Calculated properties

Ga4AlPAs4(010) (Cm, No. 8), 7.9 Å film by PBEsol → calculated band gap 0.98 eV
ZrTiHf4S12, two-dimensional crystal by HSE06 → calculated band gap 1.47 eV
In2Ga2AlP5 (Imm2, No. 44) by optB88-vdW → calculated band gap 1.35 eV
GaAlNP(11-20) (P3m1, No. 156), 3.5 Å film by HSE06 → calculated band gap 3.33 eV
hafnium silicon selenide (HfSiSe) (P4/nmm, No. 129), (100) surface, 7.2 Å film by HSEsol → calculated band gap 0.20 eV
wurtzite CuCl (P63mc), (11-20) surface, 3.7 Å film by LDA → calculated band gap 1.78 eV [experimental value: bulk CuCl (F-43m): band gap 3.4 eV (0 K)]
ZrTiGeSi3 (C2, No. 5) by LDA → calculated band gap 0.00 eV
Sn3GeSi4C8 (R3m, No. 160) by HSE06@PBE → calculated band gap 1.68 eV
zinc silicon nitride (ZnSiN2) (R3m, No. 160), (11-20) surface, 4.6 Å film by PBE0@PBE → calculated band gap 3.02 eV
SiGeCOS (Cc, No. 9) by LDA → calculated band gap 2.23 eV
MgAl (P2/m, No. 10) by PBE → calculated band gap 0.00 eV [experimental value: MgAl (phase not stated): band gap 0 eV (metallic, no gap)]
ordered In0.5Ga0.5P(11-20) (P3m1, No. 156), 8.1 Å film by HSE06 → calculated band gap 2.39 eV [experimental value: bulk In0.5Ga0.5P (alloy): band gap 1.99 eV (13 K, direct)]
ferroelectric lithium tantalate(11-20), 10.4 Å film by r2SCAN+rVV10 → calculated band gap 4.00 eV [experimental value: bulk LiTaO3 (R3c): band gap 4.7 eV]
Ag2AlGaTe4 (I-4, No. 82) by PBE0@PBE → calculated band gap 2.00 eV
AlN, (10-10) film, about 8 Å thick, with In for the outermost Al by r2SCAN → calculated band gap 0.78 eV
1T-hafnium disulphide (P-3m1, No. 164), two-dimensional crystal, 4 layers by PBE+D3(BJ) → calculated band gap 1.08 eV [experimental value: bulk HfS2 (P-3m1): band gap 1.9 eV]
In4Br3Cl (Cm) by r2SCAN → calculated band gap 1.32 eV
gallium orthophosphate (GaPO4) (I-4, No. 82), (100) surface, 4.9 Å film by SCAN → calculated band gap 3.51 eV [experimental value: bulk GaPO4 (P3121): band gap 7.1 eV]
WMoS2Te2 (Cm, No. 8) by GLLB-SC → calculated band gap 1.40 eV
matlockite-type barium hydride chloride by HSE06 → calculated band gap 4.61 eV
In2GaP3(010) (Imm2, No. 44), 18.2 Å film by HSE06@PBE → calculated band gap 1.69 eV
NbAlMo (P3m1), (11-20) surface, 6.8 Å film by revPBE → calculated band gap 0.00 eV
NiAs-type nickel(II) telluride(11-20), 6.0 Å film by PBE → calculated band gap 0.00 eV
TiSnSeS3, sheet by PBE → calculated band gap 0.00 eV